First-principles data

## TiCl₃ [P-31c]
r²SCAN+rVV10 results
mass per unit volume: 2.73 g/cc
energy above the convex hull of competing phases: -80 meV atom⁻¹
cohesive energy of the solid: 4.20 eV atom⁻¹
experiment: TiCl3 (hexagonal): density 2.64 g/cm³ (298 K); TiCl3 (phase not stated): cohesive energy 3.93 eV per atom (heats of formation)

## TiVN₂ [R-3m]
r²SCAN results
compression modulus: 271 GPa

## CH₂O₂ [Pna2₁]
GGA-PBE results
mass per unit volume: 1.22 g/cc
energy above the convex hull of competing phases: 128 meV atom⁻¹
cohesive energy of the solid: 4.64 eV atom⁻¹

## Cs₂MgF₄ [I4/mmm]
r²SCAN+rVV10 results
V/N: 17.9 Å³ per atom

## KNi₄Al₂As₂ [P4/mmm]
r²SCAN results
ΔHf: -0.51 eV atom⁻¹

## Si₂H₆S [I4₁md]
r²SCAN+D4 results
magnetic moment: 0.00 μB/atom

## KAsS₂ [P2₁2₁2₁]
r²SCAN results
magnetic moment: 0.00 μB/atom

## BaFe2O4 [P6322]
r²SCAN+U fit to orders, Monte Carlo results
T_N (fit to magnetic configurations): 865 K
experiment: BaFe2O4 (orthorhombic, Cmc21): Néel temperature 880 K

## Ra₂MnO₄ [Imm2]
r²SCAN+rVV10 results
V/N: 15.5 Å³ per atom

## NaScTi₂O₆ [R-3]
the RPA on the volume (on PBEsol's orbitals) results
V_RPA: 11.49 Å³ per atom

## AgSbS₂ [Fd-3m]
HSE results
calculated energy band gap: 0.89 eV
experiment: AgSbS2 (phase not stated): band gap 1.72 eV

## CeCu3Ru4O12 [Im-3]
r²SCAN+U results
V/N: 10.4 Å³ per atom

## NbRu3Sn2 [P-3m1]
GGA-PBE results
mass per unit volume: 10.58 g/cc
energy above the convex hull of competing phases: 40 meV atom⁻¹
cohesive energy of the solid: 5.74 eV atom⁻¹
density of states at the Fermi energy: 1.16 per eV per atom

## La₂PdPtBi₂ [R3m]
HSE results
V/N: 27.5 Å³ per atom

## Li₂Ge₂O₅ [Ccc2]
r²SCAN+rVV10 results
magnetic moment: 0.00 μB/atom

## CaY₂O₄ [Cmcm]
r²SCAN results
V/N: 14.1 Å³ per atom

## HBO₂ [Pc]
r²SCAN+rVV10 results
mass per unit volume: 2.70 g/cc
energy above the convex hull of competing phases: 45 meV atom⁻¹
cohesive energy of the solid: 5.58 eV atom⁻¹
experiment: HBO2 (cubic, P-43n): density 2.486 g/cm³ (298 K)

## Gd₂CoAl₃ [P6₃/mmc]
r²SCAN results
V/N: 19.2 Å³ per atom

## Ag₅CuPt₂O₈ [C2/m]
r²SCANh results
V/N: 13.4 Å³ per atom

## KRu2O5(OH) [Cc]
r²SCAN results
highest magnetic moment on any atom: 1.22 Bohr magnetons
saturation magnetic polarisation Js: 0.00 T

## BiO(N₃) [P4/nmm]
r²SCANh results
V/N: 15.9 Å³ per atom

## Co₃Al₂Si₂ [Cmmm]
r²SCAN results
ΔHf: -0.43 eV atom⁻¹

## FeAuSe₂ [Pna2₁]
r²SCAN results
mass per unit volume: 7.19 g/cc
cohesive energy of the solid: 3.49 eV atom⁻¹

## La₂PdO₂S₂ [Immm]
HSE results
V/N: 19.3 Å³ per atom

## vacancy-ordered double perovskite Rb₂ZrI₆
r²SCAN+rVV10 results
mass per unit volume: 4.48 g/cc
cohesive energy of the solid: 3.21 eV atom⁻¹

## Ba₂NiAs₂ [Ibam]
r²SCAN results
unsigned degree of spin polarisation at EF: 0.0 %

## Pr₂Si₄N₇ [F-43m]
GGA-PBE results
mass per unit volume: 4.94 g/cc
energy above the convex hull of competing phases: 289 meV atom⁻¹
density of states at the Fermi energy: 0.17 per eV per atom

## LuYSc₂O₆ [Pmn2₁]
r²SCAN results
mass per unit volume: 6.19 g/cc
energy above the convex hull of competing phases: 30 meV atom⁻¹
cohesive energy of the solid: 7.19 eV atom⁻¹

## Fe₃TaO₆ [P1]
r²SCAN+U results
highest magnetic moment on any atom: 3.91 Bohr magnetons
saturation magnetic polarisation Js: 0.53 T
energetic preference for ferromagnetism over the lowest-lying alternative ordering: -44 meV per magnetic atom

## Mn₃Co₃B₂ [P2₁]
r²SCAN results
ΔHf: -0.23 eV atom⁻¹

## BaNiMn₂O₆ [Cmcm]
GGA-PBE results
V/N: 13.6 Å³ per atom

## Sr₂CaMoO₆ [R3]
r²SCAN results
V/N: 14.7 Å³ per atom
experiment: Sr2CaMoO6 (P21/c): volume 13.79 Å³/atom (diffraction)